{"compound": "Al6Se5S", "space_group": "Cm", "method": "PET-OMat-S+D3(BJ) (machine-learned potential)", "formation energy per atom [eV atom⁻¹]": -0.7}
{"compound": "gallium antimonide (GaSb)", "method": "PBE+D3", "remark": "without LO-TO splitting", "highest-frequency Γ mode without LO–TO splitting [1/cm]": 217, "expt.": "highest zone-centre phonon = 225.6 cm⁻¹ (zinc blende, Raman scattering)"}
{"compound": "RhTa3O8", "space_group": "P2/m", "method": "DFT (PBE)", "average of the 6 shortest interatomic distances from the Ta site [angstrom]": 2.040}
{"compound": "rock-salt vanadium nitride", "space_group": "Fm3̄m", "method": "PBEsol+SOC", "density of states N(E) averaged over approximately E_F ± 0.2 eV [states/eV per atom]": 0.864}
{"compound": "strontiofluorite (strontium fluoride)", "system": "under biaxial strain of +1.2% in the (110) plane", "method": "DFT (PBEsol)", "V/N [Å³ per atom]": 16, "expt.": "unstrained SrF2 (Fm-3m): volume = 15.54 Å³/atom (diffraction)"}
{"compound": "CoPdGe", "space_group": "P3m1", "method": "DFT-LDA", "density of states N(E) averaged over approximately E_F ± 0.2 eV [states/eV per atom]": 0.944, "mean Fermi speed [10⁵ m/s]": 2.696, "spin polarisation of the electronic states near the Fermi level [%]": -27.47, "maximum spin magnetic moment on a single atom [μB]": 0.815}
{"compound": "Pb₂Zn₃Ni₃", "space_group": "Pmm2", "method": "MACE-MPA-0 (machine-learned potential)", "VRH shear modulus G [GPa]": 9.75, "modulus of elasticity (Hill average) [GPa]": 27.69}
{"compound": "ordered Ge₀.₈Si₀.₂", "space_group": "C2/m", "system": "under biaxial strain of -1.6% in the (100) plane", "method": "DFT (PBE)", "maximum distance from Si to its first-shell neighbors [angstrom]": 2.426, "perpendicular strain ε_⊥ along the (100) normal [%]": 0.763}
{"compound": "PbTiO3", "space_group": "P4mm", "system": "+1.2% biaxial strain in the (001) plane", "method": "DFT-LDA", "remark": "doubtful", "lowest optical phonon frequency at Γ (imaginary shown as negative) [1/cm]": 20.00}
{"compound": "ordered Ge₁.₅Si₁.₅N₄", "space_group": "C2", "method": "PBE+D3(BJ)", "remark": "doubtful", "orientationally averaged effective hole mass (harmonic average) [m_e]": 1.394}
{"compound": "CuW", "space_group": "P4/mmm", "method": "DFT (PBEsol)", "remark": "without LO-TO splitting", "highest-frequency Γ mode without LO–TO splitting [1/cm]": 245}
{"compound": "CdZnCl4", "space_group": "C2/m", "system": "+1.2% biaxial strain in the (100) plane", "method": "PET-MAD-S 1.6+D3(BJ) (machine-learned potential)", "V/N [Å³ per atom]": 23}